Calculated properties

monoclinic BaAl$_{4}$Se$_{7}$ in Pc was studied in r²SCAN0, where its lattice constant a equals 7.667 Å, its lattice constant b equals 6.552 Å, its lattice constant c equals 14.800 Å and its cell angle β equals 120.99 degrees.

beta-germanium nitride was studied in HSE06+D3, where its lattice constant a equals 7.990 Å and its lattice constant c equals 3.064 Å. Measurements on it find a = 8.028, c = 3.077 Å (β).

cubic UO$_{2}$ (uranium dioxide) in Fm$\bar{3}$m was studied in DFT (r2SCAN), where its lattice constant a equals 5.469 Å. Measurements on UO2 (Fm-3m) find a = 5.471 Å (fluorite).

Within vdW-DF3-opt2, hemimorphite (Zn$_{4}$Si$_{2}$O$_{7}$(OH)$_{2}$·H$_{2}$O) is found to have a lattice constant a of 8.447 Å, a lattice constant b of 10.773 Å and a lattice constant c of 5.103 Å. When it is measured, a = 8.37, b = 10.722, c = 5.118 Å (orthorhombic hemimorphite, single crystal, single-crystal X-ray diffraction, on the paper's own axes).

hexagonal DyCuGe in P6$_{3}$mc was studied in DFT (r2SCAN), where its lattice constant a equals 4.212 Å and its lattice constant c equals 7.305 Å. Experiment gives it a = 4.231, c = 7.179 Å (polycrystal, 300 K, powder XRD).

Within optB86b-vdW, RbAuI3 in C2/m is found to have a lattice constant a of 13.325 Å, a lattice constant b of 7.925 Å, a lattice constant c of 8.563 Å and a cell angle β of 118.65 degrees. In the lab, RbAuI3 (C2/m) shows a = 13.447, b = 7.873, c = 8.767 Å (single crystal, 200 K, single-crystal X-ray diffraction, on the paper's own axes).

triclinic KSbSe$_{2}$ in P$\bar{1}$ was studied in rVV10, where its lattice constant a equals 6.462 Å, its lattice constant b equals 6.463 Å, its lattice constant c equals 12.621 Å, its cell angle α equals 98.74 degrees, its cell angle β equals 98.49 degrees and its cell angle γ equals 102.13 degrees.

monoclinic KB$_{3}$O$_{5}$ (potassium triborate) in P2$_{1}$/c was studied in BEEF-vdW, where its lattice constant a equals 9.497 Å, its lattice constant b equals 6.734 Å, its lattice constant c equals 21.344 Å and its cell angle β equals 94.35 degrees.

Within r²SCAN0, Lu5In3 in P63/mcm is found to have a lattice constant a of 8.830 Å and a lattice constant c of 6.432 Å.

monoclinic Bi$_{2}$CdS$_{4}$ in C2/m was studied in hybrid DFT (HSE06), where its lattice constant a equals 13.199 Å, its lattice constant b equals 3.986 Å, its lattice constant c equals 15.039 Å and its cell angle β equals 115.40 degrees. As measured, it has a = 13.12, b = 3.986, c = 14.623 Å (single crystal, 296.2 K, single-crystal X-ray diffraction, on the paper's own axes).

Within revPBE+D3, tetragonal Zr$_{2}$Co in I4/mcm is found to have a lattice constant a of 6.249 Å and a lattice constant c of 5.342 Å. Experiment gives Zr2Co (I4/mcm) a = 6.367, c = 5.513 Å (CuAl2 type).

tetragonal CsAuCl$_{3}$ perovskite in I4/mmm was studied in RPBE, where its lattice constant a equals 8.106 Å and its lattice constant c equals 11.952 Å. When CsAuCl3 (I4/mmm) is measured, a = 7.49, c = 10.87 Å (tetragonal perovskite superlattice).

geversite (platinum diantimonide) was studied in hybrid DFT (HSE06), where its lattice constant a equals 6.464 Å. In the lab, it shows a = 6.43 Å (powder X-ray diffraction with silicon standard).

PrScO3 in Pnma was studied in DFT (PBEsol), where its lattice constant a equals 5.784 Å, its lattice constant b equals 8.007 Å and its lattice constant c equals 5.584 Å. As measured, PrScO3 (Pnma) has a = 5.78, b = 8.024, c = 5.607 Å (orthorhombic perovskite, Pnma setting, powder X-ray diffraction, on the paper's own axes).

cubic BaTiO3 in Pm-3m was studied in rVV10, where its lattice constant a equals 4.034 Å. As measured, it has a = 4.009 Å (cubic, cubic phase, stable above 130 C).

monoclinic KAsSe$_{2}$ in Cc was studied in BLYP, where its lattice constant a equals 8.135 Å, its lattice constant b equals 11.768 Å, its lattice constant c equals 13.275 Å and its cell angle β equals 107.52 degrees.

TaPt3 in P21/m was studied in DFT (LDA), where its lattice constant a equals 4.840 Å, its lattice constant b equals 5.505 Å, its lattice constant c equals 9.220 Å and its cell angle β equals 100.61 degrees.

Within optB86b-vdW, CsTmZnTe3 in Cmcm is found to have a lattice constant a of 4.354 Å, a lattice constant b of 16.678 Å and a lattice constant c of 11.501 Å. In the lab, it shows a = 4.347, b = 16.712, c = 11.516 Å (153 K, diffraction, on the paper's own axes).

Within DFT (PBEsol), CsErZnTe3 in Cmcm is found to have a lattice constant a of 4.329 Å, a lattice constant b of 16.776 Å and a lattice constant c of 11.425 Å. In the lab, it shows a = 4.36, b = 16.706, c = 11.534 Å (153 K, diffraction, on the paper's own axes).

Within r²SCAN+U+rVV10, chalcanthite (CuSO$_{4}$·5H$_{2}$O) is found to have a lattice constant a of 5.956 Å, a lattice constant b of 6.019 Å, a lattice constant c of 10.435 Å, a cell angle α of 77.10 degrees, a cell angle β of 82.51 degrees and a cell angle γ of 72.40 degrees. As measured, it has a = 5.968, b = 6.096, c = 10.637 Å (single crystal, 100 K, single-crystal X-ray diffraction, on the paper's own axes).

cubic LuN (lutetium nitride) in Fm$\bar{3}$m was studied in HSE06+D3, where its lattice constant a equals 4.709 Å. As measured, it has a = 4.756 Å (rock salt).

In6S7 in P21/m was studied in DFT (r2SCAN), where its lattice constant a equals 9.174 Å, its lattice constant b equals 3.908 Å and its cell angle β equals 102.01 degrees. When it is measured, a = 9.088 Å (on the paper's own axes).

Within rVV10, CdI2-type magnesium iodide is found to have a lattice constant a of 4.203 Å and a lattice constant c of 6.840 Å. When it is measured, a = 4.148, c = 6.894 Å (hexagonal).

H-phase Ti$_{2}$CS was studied in HSE06+D3, where its lattice constant a equals 3.130 Å and its lattice constant c equals 11.028 Å. Experimentally, it has a = 3.21, c = 11.2 Å (diffraction).